Computed values

formula  space group  system  theory  computed band-gap energy [eV]  expt.
hexagonal LaGaSn  P6/mmm  -  DFT (PBEsol)  0.00  -
monoclinic TiNiAl6  C2  -0.8% uniaxial strain along [100]  hybrid DFT (HSE06)  0.00  -
tetragonal LaVO4  I41/amd  -  ωB97X  9.55  LaVO4 (monoclinic monazite, P21/c): band gap 3.5 eV (powder)
orthorhombic Ta4TiAl3  Fmmm  on the lattice of Zr4TiAl3  DFT (PBEsol)  0.00  -
Bi2WO6  C2/m  -3% biaxial strain in the (100) plane  hybrid DFT (HSE06)  3.03  -
Na2HgSiSSe3  Cm  -  r2SCANh  1.57  -
AgH2OCl  Pmma  +1% biaxial strain in the (001) plane  hybrid DFT (HSE06)  2.96  -
orthorhombic Ag3Zn6Ga2BO12  I222  -  DFT (PBEsol)  0.00  -